Simulation summary

Si1 Sr1 Zn1 (space group P6_3/mmc) | r²SCAN-L | volume 23.6 Å3/atom
Ga2AlP2Sb (space group P3m1), at 1.5 GPa | DFT-PBEsol | volume 22.4 Å3/atom
BAl4PSb4 (space group R3m) | MACE-MPA-0 (machine-learned potential) | volume 25.5 Å3/atom
titanium(III) chloride (TiCl3) (space group R-3), under 3 GPa | DFT (LDA) | volume 18.9 Å3/atom; vs expt.: TiCl3 (R-3) at ambient pressure: volume = 24.04 Å³/atom (diffraction)
Ga7PAs6 (space group R3m) | PET-OMat-S (machine-learned potential) | volume 23.4 Å3/atom
Ir1 Mg1 Tl1 Zr1 (space group F-43m) | DFT-HSE06 | volume 18.1 Å3/atom
ordered In0.5Ga0.5P0.5Sb0.5 (space group P3m1), under biaxial strain of -2% in the (0001) plane | DFT-r2SCAN | volume 26.6 Å3/atom
InAl2N3 (space group I-4m2) | r²SCAN+D4 | volume 11.9 Å3/atom
Pt4SiP (space group R-3m) | DFT-PBEsol | volume 15.3 Å3/atom
ordered Sn0.4Ge0.6 (space group C2/m) | DFT-r2SCAN | volume 27.5 Å3/atom
AlP (space group P42/mnm), +1% biaxial strain in the (100) plane | GFN1-xTB (tight binding) | volume 22.7 Å3/atom
Li1 S8 (space group P-1) | DFT (LDA) | volume 19.2 Å3/atom